Calculated properties

| crystal | symmetry | case | experimental value | functional | remark | result |
|---|---|---|---|---|---|---|
| Ge₃Si₃N₈ | No. 6 | - | - | PBEsol | - | hole mass (harmonic mean over directions) 1.290 m_e |
| ZnGe2HfO5 | P3m1 | - | - | r²SCAN+rVV10 | - | shear modulus (Hill average) 18.02 GPa; Young's modulus (Hill average) 48.78 GPa; elastic constant C11 206.3 GPa; elastic constant C12 115.8 GPa; elastic constant C13 16.89 GPa |
| CdMnTe2 | C2/m | - | - | PBE | - | net magnetic moment 0.00 μB/atom |
| indium gallium nitride In₂GaN₃ | No. 9 | - | - | r2SCAN | doubtful: it includes the strain energy of another functional's geometry | formation energy -0.24 eV/atom |
| hafnium nickel germanide HfNiGe | No. 216 | (001)-plane biaxial strain: +1% | - | PBEsol | without LO-TO splitting | highest zone-center phonon frequency 244 cm-1 |
| strontium hafnium zirconium oxide Sr₃HfZrO₇ | No. 107 | - | - | PBEsol | - | hole mass (harmonic mean over directions) 1.361 m_e |
| titanium platinum silicide TiPtSi | No. 216 | at the lattice parameters of HfPtSi | - | HSE06 | - | theoretical smallest direct gap 2.466 eV |
| MnAu2 | I4/mmm | +1.6% biaxial strain in the (001) plane | unstrained MnAu2 (I4/mmm): a = 3.363 Å (293 K, X-ray diffraction); unstrained MnAu2 (body-centred tetragonal, I4/mmm): density 15.33 g/cm³ (powder, Debye-Scherrer X-ray diffraction) | PBEsol | - | lattice constant a 3.392 Å; lattice constant c 8.486 Å; density 15.27 g/cm³; mean distance to the nearest neighbour 2.757 Å; shortest distance from Au to its first shell of neighbours 2.752 Å; longest distance from Au to its first shell of neighbours 2.867 Å |
| LuAu₃Al₇ intermetallic | No. 167 | - | volume 17.52 Å³/atom (diffraction) | PET-OMat-S (machine-learned potential) | - | volume 17.9 Å³/atom |
| potassium oxide KO | No. 189 | - | - | PBEsol | - | static dielectric constant 6.9 |
| vanadium selenide V₃Se₄ | No. 12 | ferromagnetic (010) planes stacked antiferromagnetically | - | LAK | doubtful: it includes the strain energy of another functional's geometry | energy relative to the ferromagnetic start -82.78 meV per V atom |
| CrTi6C4Zr | P-6m2 | - | - | PET-OMat-S (machine-learned potential) | - | lowest optical phonon at the zone centre (negative if imaginary) 18.43 cm⁻¹ |
| lutetium oxide Lu₂O₃ | No. 167 | - | Lu2O3 (cubic, Ia-3): band gap 5.8 eV | WC | - | theoretical band gap 3.95 eV |
| lithium indium tungsten oxide LiInW₂O₈ | No. 15 | +3% [100]/[010] shear strain | - | PET-OMat-S (machine-learned potential) | - | energy relative to the unstrained cell 1.343 meV/atom; shear stress 1.186 GPa |
| chalcopyrite ZnGeAs₂ | - | (001)-plane biaxial strain: +1.5% | unstrained ZnGeAs2 (I-42d): volume 22.40 Å³/atom (diffraction) | r2SCAN | - | volume 22.9 Å³/atom |
| zinc-blende SiGe | No. 216 | external pressure of 4 GPa | - | GW (G0W0 from LDA) | - | theoretical smallest direct gap 3.001 eV |
| Heusler LuCu₂In | - | - | - | vdW-DF-cx | - | formation energy -0.32 eV/atom |
| iron chloride FeCl₂ | No. 12 | - | FeCl2 (hexagonal, R-3m): ordered moment 4.4 μB (for Fe, neutron diffraction) | PBEsol | not the ground state | largest spin moment on one atom 3.363 μB |
| Al₅B₂P₇ | No. 44 | (001)-plane biaxial strain: +3% | - | PBEsol | - | lattice constant a 3.740 Å; lattice constant b 26.50 Å; lattice constant c 5.141 Å; density 2.433 g/cm³; mean distance to the nearest neighbour 2.201 Å; shortest distance from B to its first shell of neighbours 2.011 Å |
| GaBP₂ | No. 24 | - | - | PBE | - | mean electron effective mass 0.29 m_e |
| HfZr2O6 | C2 | - | - | PBE | doubtful | hole mass (harmonic mean over directions) 2.184 m_e |
| CsEuI3 | P63/mmc | - | - | PBE+U | - | lattice constant a 8.719 Å; lattice constant c 8.060 Å |
| GaSbP₆ | No. 160 | (0001)-plane biaxial strain: +1% | - | PBEsol | - | density of states within about 0.2 eV of the Fermi level 0.192 states/eV per atom; energy relative to the unstrained cell 1.531 meV/atom; mean in-plane stress, positive in tension 1.373 GPa |
| cobalt vanadium rhodium oxide CoVRhO₄ | No. 74 | - | - | PBE+U | - | largest spin moment on one atom 2.660 μB |
| TiSiC₂ | No. 186 | - | - | PBE | - | formation energy -0.12 eV/atom |
| 6H-SiC | No. 186 | (0001)-plane biaxial strain: -0.8% | unstrained SiC (6H, P63mc): hole mass 1 m_e (single overall value) | PBEsol | - | hole mass (harmonic mean over directions) 0.723 m_e |
| cesium lead cadmium chloride Cs₂PbCdCl₆ | No. 123 | - | - | PBE | - | theoretical band gap 1.10 eV |
| half-Heusler TiCoSb | - | ε_[110] = -1.2%, uniaxial | - | GW (G0W0 from PBE) | - | theoretical smallest direct gap 2.035 eV |
| titanium silicide TiSi | No. 65 | (010)-plane biaxial strain: +1% | - | MACE-MPA-0 (machine-learned potential) | - | volume 14.4 Å³/atom |
| HgZnS2 | R3m | - | - | LDA | - | density 6.350 g/cm³; mean distance to the nearest neighbour 2.353 Å; lattice constant a 3.916 Å; lattice constant c 19.50 Å; mean distance from the S site to its 4 nearest neighbours 2.417 Å |
| zirconium titanium oxide ZrTi₃O₈ | No. 8 | external pressure of 5 GPa | - | PBE | doubtful | hole mass (harmonic mean over directions) 4.705 m_e |
| Ge₂SiN₄ | No. 9 | - | - | HSE06+D3(BJ)-ATM | - | theoretical band gap 4.13 eV |